Calculations on the point defect V_N⁰ (site 8 of 8) in InGa₆AlN₈ [Pm] (32-atom supercell, elemental reference states) with PET-OMat-S (machine-learned potential) yield a formation energy E_f of 3.3 eV.
Calculations on C substituting for N in theta-TaN [P-6m2] (1 in 18) with DFT (PBEsol) yield a substitution energy E_sub of 1.9 eV.
With DFT (PBE), we obtain for InN [F-43m] a volume per atom of 16 Å^3/atom. Experimentally, InN (P63mc) has a volume of 15.39 Å³/atom (diffraction).
With SevenNet-0 (machine-learned potential), we obtain for a (010) slab of orthorhombic zinc monoantimonide [Pbca] (7.8 Å thick layer) a surface energy σ of 0.2 J m-2.
With r²SCAN+rVV10, we obtain for the point defect F_S (3-fold site) in PbZnS₂ [R3m] (1 in every 14 substituted) a computed widest gap in the density of states around E_F of 1.143 eV and a computed occupied-unoccupied gap of 0.000 eV.
With PBE+D3(BJ), we obtain for a 2D sheet of ordered GaTe₀.₅Se₀.₅ [R3m] (3-layer) (remark: doubtful) an E_vac − E_VBM of 5.4 eV.
With r2SCAN meta-GGA, we obtain for PdGa₅ [I4/mcm] an a of 6.428 Å and a lattice parameter c of 9.918 Å. Experiment gives PdGa5 (I4/mcm) a = 6.448, c = 10.003 Å (Ga5Pd type).
Calculations on the (100) surface of Sc4AlN5 [C2/m] (18.0 Å film) with PET-OMat-S (machine-learned potential) yield a surface energy σ of 3.0 J m-2.
Calculations on a 2D sheet of BiSbSe₃ [R3m] (3-layer) with PET-OMat-S+D3(BJ) (machine-learned potential) yield an energy of cleavage of 0.4 J m-2.
Calculations on AlInSbBi [Pmm2] with PBE+D3(BJ) yield a near-Fermi-level density of states (DOS, window half-width ≈ 0.4 eV) of 0.273 states/eV per atom.
With r²SCAN+rVV10, we obtain for the (010) surface of MgZnO2 [Pmc21] (22.4 Å film) a computed minimum direct band gap of 2.089 eV. As measured, MgZnO2 (alloy, P63mc) has a band gap of 4.5 eV (film).
Calculations on the point defect Ta_Sc in NaMg₄Sc [F-43m] (1 in every 4 substituted) with DFT (PBEsol) yield a substitution energy E_sub of 2.8 eV.